Simulation summary

When CuMnSiO$_{4}$ (space group Pnma) is calculated with r2SCAN+U, the shear modulus is 44 GPa and the Young's modulus is 115 GPa.
We ran r2SCAN on TiGeSi (space group Cmcm) and found that its shear modulus is 95 GPa and its Young's modulus is 227 GPa.
We ran r2SCAN+U on MnTiO$_{2}$ (space group I4$_{1}$/amd) and found that its shear modulus is 66 GPa and its Young's modulus is 175 GPa.
When Na$_{3}$CoO(CO$_{3}$)$_{2}$ (space group P$\bar{1}$) is calculated with r2SCAN+U, the shear modulus is 24 GPa and the Young's modulus is 59 GPa.
We ran r2SCAN on Y2CoRu2 (space group Cmce) and found that its shear modulus is 25 GPa and its Young's modulus is 70 GPa.
When Sr$_{4}$Y$_{4}$Mn$_{2}$Fe$_{3}$Zr$_{3}$O$_{24}$ (space group Cc) is calculated with r2SCAN, the shear modulus is 77 GPa and the Young's modulus is 201 GPa.
When ScZrPt$_{2}$GeAs (space group P2$_{1}$/m) is calculated with r2SCAN+D4, the shear modulus is 74 GPa and the Young's modulus is 193 GPa.
We ran r2SCAN+U on Cu4Si3O10 (space group I41/amd) and found that its shear modulus is 43 GPa and its Young's modulus is 113 GPa.
We ran r2SCAN+U on NaMnScO$_{3}$ (space group R3m) and found that its shear modulus is 54 GPa and its Young's modulus is 140 GPa.
We ran PBEsol on Hf3Ti2Co2Pd13 (space group P4/mmm) and found that its shear modulus is 103 GPa and its Young's modulus is 265 GPa.
We ran r2SCAN+U on LaCu3Ta2Tc2O12 (space group Pn-3) and found that its shear modulus is 89 GPa and its Young's modulus is 233 GPa.
We ran r2SCAN on FeCo$_{8}$Ir$_{3}$B$_{4}$ (space group Pm) and found that its shear modulus is 73 GPa and its Young's modulus is 200 GPa.
In the lab, Mo2N (fcc, Fm-3m) shows a Young's modulus of 401 GPa (film, nanoindentation). We ran r2SCAN on β-Mo$_{2}$N and found that its shear modulus is 92 GPa and its Young's modulus is 252 GPa.
When Hf7VPd8InSn7 (space group F-43m) is calculated with r2SCAN, the shear modulus is 59 GPa and the Young's modulus is 153 GPa.
In the lab, CdSnAs2 (I-42d) shows a Young's modulus of 75 GPa. When CdSnAs$_{2}$ (space group R$\bar{3}$m) is calculated with r2SCAN+rVV10, the shear modulus is 32 GPa and the Young's modulus is 84 GPa.
We ran r2SCAN on Co2B (space group I4/mcm) and found that its shear modulus is 133 GPa and its Young's modulus is 344 GPa.
We ran r2SCAN on ZrFeSi (space group P$\bar{6}$2m) and found that its shear modulus is 92 GPa and its Young's modulus is 227 GPa.
When CrAl$_{4}$C$_{4}$ (space group P2$_{1}$/m) is calculated with PBEsol, the shear modulus is 88 GPa and the Young's modulus is 226 GPa.
We ran r2SCAN on YZn$_{2}$ (space group Imma) and found that its shear modulus is 46 GPa and its Young's modulus is 115 GPa.
When Zr (P63/mmc) is measured, the shear modulus is 37.5 GPa (298 K, ultrasonic sound velocities) and the Young's modulus is 96.5 GPa (297 K, crystal bar). When hexagonal close-packed Zr is calculated with r2SCAN, the shear modulus is 41 GPa and the Young's modulus is 108 GPa.
When Mn$_{2}$Co$_{5}$Sn (space group Cmmm) is calculated with r2SCAN, the shear modulus is 97 GPa and the Young's modulus is 246 GPa.
We ran r2SCAN+U on Na3BiNi2O6 (space group C2/m) and found that its shear modulus is 69 GPa and its Young's modulus is 171 GPa.
We ran r2SCAN+U on LiNiRhO$_{4}$ (space group Imma) and found that its shear modulus is 53 GPa and its Young's modulus is 138 GPa.
We ran r2SCAN on Mn7Ir (space group Fm-3m) and found that its shear modulus is 80 GPa and its Young's modulus is 196 GPa.
We ran r2SCAN+U on Cu$_{3}$Mo$_{2}$O$_{10}$ (space group P2$_{1}$/c) and found that its shear modulus is 25 GPa and its Young's modulus is 62 GPa.
We ran r2SCAN on CoPd$_{5}$Si$_{3}$ (space group Amm2) and found that its shear modulus is 55 GPa and its Young's modulus is 149 GPa.
When BaNi$_{2}$Fe$_{8}$O$_{13}$(TeO$_{3}$)$_{2}$ (space group R3) is calculated with r2SCAN+U+rVV10, the shear modulus is 44 GPa and the Young's modulus is 111 GPa.
When Mn$_{4}$IrPt$_{2}$Ga (space group I$\bar{4}$m2) is calculated with r2SCAN, the shear modulus is 68 GPa and the Young's modulus is 179 GPa.
When Mn$_{5}$ZnN$_{2}$ (space group Cmmm) is calculated with r2SCAN, the shear modulus is 79 GPa and the Young's modulus is 192 GPa.
We ran r2SCAN on Sc$_{6}$Co$_{8}$Ir$_{8}$Si$_{7}$ (space group Fm$\bar{3}$m) and found that its shear modulus is 100 GPa and its Young's modulus is 256 GPa.
Experimentally, FeO (cubic, Fm-3m) has a shear modulus of 46.8 GPa (single crystal, isotropic average, zero-pressure intercept of linear fit below 4.7 GPa, GHz ultrasonic interferometry). When FeO (space group C2/c) is calculated with r2SCAN+U, the shear modulus is 62 GPa and the Young's modulus is 165 GPa.
When Mn$_{4}$Cu$_{3}$Ga (space group P4/mmm) is calculated with r2SCAN, the shear modulus is 55 GPa and the Young's modulus is 141 GPa.